Simulation summary

Within rMS-RPBEl, C4H6O2 (P21/c) (at 1.5 GPa) is found to have a hole mass (harmonic mean over directions) of 4.310 m_e. Ta₃N₅ (#63) (+2.25% [001]/[010] shear strain) was studied in PBE0 (remark: doubtful: the step to a band edge, which was taken from another method's bands, may not hold here), where its calculated band gap equals 2.89 eV. hexagonal close-packed Ru (+1.5% [112̄0] uniaxial strain, lateral dimensions fixed) was studied in WC, where its density of states within about 0.2 eV of the Fermi level equals 0.826 states/eV per atom, its mean Fermi velocity equals 6.364 10⁵ m/s, its energy relative to the unstrained cell equals 5.897 meV/atom and its uniaxial stress, positive in tension equals 8.867 GPa. Os₃Ge (#221) was studied in GGA-PBEsol, where its net moment equals 0.15 μB per atom. Experimentally, unstrained Co0.25Pt0.75 (Pm-3m) has a saturation moment per atom of 0.61 μB. CoPt3 (Pm-3m) (+1% uniaxial strain along [001], other dimensions held) was studied in GGA-PBEsol, where its net moment equals 0.72 μB per atom. Ca₂CoRh₃ (#166) was studied in PET-OMat-S (machine-learned potential), where its volume equals 17.4 Å³ per atom. Within LDA, MgPbSn₂Te₄ (#74) (Imma-ordered, unlike-pair fraction 46%) (remark: doubtful: it includes the strain energy of another functional's geometry) is found to have an energy relative to the P2/m order of 0.129 meV/atom. MoW₃SSe₇ (#156) was studied in r²SCAN+D3(BJ), where its density equals 8.451 g/cm³, its mean distance to the nearest neighbour equals 2.509 Å, its lattice constant a equals 3.283 Å, its lattice constant c equals 25.95 Å and its mean distance from the Mo site to its 6 nearest neighbours equals 2.522 Å. Within TM, Hf₂Zr₂C₃O (#166) (at 15 GPa) is found to have a density of states within about 0.2 eV of the Fermi level of 0.278 states/eV per atom. BaCaTaNbO₆ (#216) (with the lattice vectors of BaSrTaNbO₆) was studied in r²SCAN, where its calculated band gap equals 0.00 eV. Within r²SCAN, CuAl2-type AgIn₂ is found to have a density of states within about 0.2 eV of the Fermi level of 0.380 states/eV per atom. Pb₄Sn₃S₇ (#44) (uniaxial strain ε = -4.5% along [100]) was studied in PET-OMat-S (machine-learned potential), where its volume equals 25.7 Å³ per atom. Within GGA-PBEsol, Si₃GeC₂ (#36) (uniaxial strain ε = +0.5% along [100]) is found to have a mean electron mass of 0.30 electron masses. RuAgCu₂ (#10) was studied in OFR2, where its volume equals 13.4 Å³ per atom. Within r²SCAN+rVV10, C3H3BrN2Se3 (P21/m) is found to have a calculated smallest direct gap of 1.530 eV. Measurements on AlSb (sphalerite, F-43m) find a formation enthalpy of -12.44 kcal/mol, or -0.2697 eV/atom (298 K, extrapolated from 800 K with constant ΔCp, solid-electrolyte emf). Within r²SCAN, AlSb (#63) (remark: doubtful: it relaxed to a cell whose proportions differ from the given one's by over 8%) is found to have an energy of formation of 0.00 eV per atom. Within vdW-DF3-opt2, CdMg5S5Se (P3m1) is found to have a hole mass (harmonic mean over directions) of 0.690 m_e. Hf₂ReS₃Se₃ (#8) (-0.5% (001) biaxial strain) was studied in HSE06+D3(BJ), where its density of states within about 0.2 eV of the Fermi level equals 0.110 states/eV per atom, its energy relative to the unstrained cell equals 0.424 meV/atom and its mean in-plane stress, positive in tension equals -0.664 GPa. Within r²SCAN+rVV10, BiCrI6 (C2) is found to have a density of 5.425 g/cm³, a mean distance to the nearest neighbour of 2.793 Å, a lattice constant a of 7.296 Å, a lattice constant b of 12.67 Å, a lattice constant c of 7.180 Å and a β of the conventional cell of 109.4 °. Measurements on unstrained C5H13N3O3 (P-1) find a volume of 9.02 Å³/atom (120 K, diffraction). C₅H₁₃N₃O₃ (#2) (-2% (001) biaxial strain) was studied in r²SCAN+rVV10, where its volume equals 8.4 Å³ per atom. Within HSE06+D3(BJ), 1T-HfTe₂ (+3.6% [112̄0]/[0001] shear strain) is found to have a calculated band gap of 0.00 eV. Within r²SCAN, Ti₆MoAl₅ (#65) is found to have a lattice constant a of 4.518 Å, a lattice constant b of 13.55 Å, a lattice constant c of 6.247 Å, a density of 4.499 g/cm³ and a mean distance to the nearest neighbour of 2.711 Å. C14H20MnN2O10 (P-1) was studied in DD-RSH-CAM, where its largest spin moment on one atom equals 4.707 μB. Within r²SCAN, Ga2Al3NP4 (R3m) is found to have a density of 3.262 g/cm³, a mean distance to the nearest neighbour of 2.216 Å, a lattice constant a of 3.721 Å, a lattice constant c of 45.64 Å and a mean distance from the P site to its 4 nearest neighbours of 2.323 Å.